| Compound | Space group | Case | Functional | Remark | Result | observed |
|---|---|---|---|---|---|---|
| CdBr2 (cadmium dibromide) | - | sheet, +1.5% in-plane biaxial strain | GGA-PBEsol | - | frequency of the lowest Γ-point optical mode (negative values denote imaginary frequencies) 74.69 cm⁻¹ | - |
| TiTa2NbC4 | R3m | - | PET-MAD-S 1.6 (machine-learned potential) | - | formation energy from the elements -0.83 eV/atom | - |
| Cd5Zn3Se8 | Cm | - | GGA-PBE | - | V/N 27.3 Å3/atom | - |
| Ag3Bi2SbSe6 | P-3m1 | [1-100]–[0001] shear strain: +1.2% | r²SCAN | - | energy difference ΔE with respect to the unstrained lattice 0.232 meV/atom; shear stress σ_s 0.253 GPa | - |
| Hf3Co3Sb4 | I-43d | - | GGA-PBE | - | largest atomic spin magnetic moment 0.050 μ_B | - |
| CoAg | P-6m2 | - | r²SCAN | doubtful: it includes the strain energy of another functional's geometry | formation energy from the elements 0.41 eV/atom | - |
| Cd3SnSe2Te2 | Pmmm | - | PET-MAD-S 1.6 (machine-learned potential) | without LO-TO splitting | highest-frequency Γ mode without LO–TO splitting 133 cm⁻¹ | - |
| In7P3Sb4 | R3m | - | PW91 | - | V/N 32.4 Å3/atom | - |
| LaSi2NbO8 | I-4m2 | under biaxial strain of +2.4% in the (100) plane | GGA-PBEsol | - | cell length c 6.130 Å; mass density 4.715 g/cm^3; average nearest-neighbor distance 1.752 Å; smallest first-neighbour distance of silicon 1.650 Å; longest Si–neighbour distance in the first coordination sphere 1.681 Å; relative change in the (100) interplanar spacing -1.216 % | - |
| ZnS (zinc monosulfide) | P63mc | under biaxial strain of -0.8% in the (0001) plane | r²SCAN | - | energy difference ΔE with respect to the unstrained lattice 1.319 meV/atom; mean in-plane stress σ_∥ (positive = tensile) -1.264 GPa | - |
| TiTaWCo9 | P3m1 | -1.2% [0001] uniaxial strain | GGA-PBEsol | - | calculated band-gap energy 0.00 eV | - |
| Ga2AlP2N | P3m1 | under biaxial strain of -1.5% in the (11-20) plane | PBE0 | - | calculated smallest direct gap 0.575 eV | - |
| WMoS4 | P-6m2 | - | r²SCAN+D3(BJ) | - | lattice parameter a 3.168 Å; cell length c 12.38 Å; mass density 6.298 g/cm^3; average nearest-neighbor distance 2.402 Å | - |
| GeBiInTe4 | I-4m2 | - | GGA-PBE | - | mass density 6.494 g/cm^3; average nearest-neighbor distance 2.954 Å; lattice parameter a 6.199 Å; cell length c 12.07 Å; avg. NN distance at the In site (6 neighbors) 3.049 Å | - |
| KCu4Se3 | P4/mmm | - | GGA-PBEsol | - | DOS within ~0.2 eV of E_F 0.365 states/eV per atom | - |
| MgMn6Sn6 | P6/mmm | spins alternating (0001) planes | r²SCAN | - | DOS within ~0.4 eV of E_F 0.604 states/eV per atom; largest atomic spin magnetic moment 2.890 μ_B | MgMn6Sn6 (P6/mmm): ordered moment 2.32 μB (powder, for Mn, 2 K, neutron diffraction) |